{"formula": "WLaN2", "sg": "P4/mmm, #123", "xc": "GGA-PBEsol", "cell volume per atom [A^3/atom]": 14}
{"formula": "PtIrSi2", "sg": "Pmc2_1, #26", "case": "m/n superlattice, m = 1, n = 1", "xc": "HSE06 hybrid DFT", "cell volume per atom [A^3/atom]": 14}
{"formula": "Au3InBiSb", "sg": "Cmme", "case": "2 + 2 superlattice", "xc": "GGA-PBEsol", "theoretical E_gap [eV]": 0.0}
{"formula": "Al4NiPtAgCo", "sg": "Pmmm, #47", "case": "m/n superlattice, m = 1, n = 1", "xc": "r2SCAN meta-GGA", "magnetic moment per atom [μB/atom]": 0.1}
{"formula": "CoSiGe", "sg": "P4/mbm, #127", "case": "m/n superlattice, m = 1, n = 1", "xc": "mBEEF", "remark": "doubtful: it includes the strain energy of another functional's geometry", "E_form [eV/atom]": -0.2}
{"formula": "Zr2Nb2AlGa", "sg": "P4/nmm", "case": "2 + 2 superlattice", "xc": "SG4", "cell volume per atom [A^3/atom]": 19}
{"formula": "NbNiGe", "sg": "Pnma", "xc": "GGA-PBEsol", "cell volume per atom [A^3/atom]": 14}
{"formula": "NiO", "sg": "P4_2/mmc, #131", "xc": "PBEsol+U", "theoretical E_gap [eV]": 1.6, "experiment": "NiO (phase not stated): band gap 4.0 eV (charge-transfer gap)"}
{"formula": "Cs3RbK2BiAs", "sg": "P3m1", "case": "2 + 2 superlattice", "xc": "GGA-PBEsol", "DOS within ~0.4 eV of EF [states/eV per atom]": 0.725}
{"formula": "AlSe", "sg": "Fm-3m, #225", "xc": "rSCAN", "DOS within ~0.4 eV of EF [states/eV per atom]": 0.389}
{"formula": "Al3CuPt2", "sg": "Cmmm, #65", "xc": "GGA-PBEsol", "E_form [eV/atom]": -0.7}
{"formula": "NiCuO2", "sg": "Pmmm, #47", "case": "m/n superlattice, m = 1, n = 1", "xc": "GGA-PBEsol", "bulk modulus K [GPa]": 182}
{"formula": "ZnSiO3", "sg": "R3c, #161", "xc": "GGA-PBEsol", "cell volume per atom [A^3/atom]": 8, "experiment": "ZnSiO3 (C2/c): volume 11.05 Å³/atom (diffraction)"}
{"formula": "ZrMoSe4", "sg": "Cm", "xc": "DFT-LDA", "theoretical E_gap [eV]": 0.0}
{"formula": "Ag2RhRuW4", "sg": "Pmma, #51", "case": "m/n superlattice, m = 2, n = 2", "xc": "PET-MAD-S 1.6 (machine-learned potential)", "bulk modulus K [GPa]": 242}
{"formula": "Cu2RbKC4", "sg": "P4/mmm, #123", "case": "m/n superlattice, m = 1, n = 1", "xc": "PBEsol+D3", "E_form [eV/atom]": 0.4}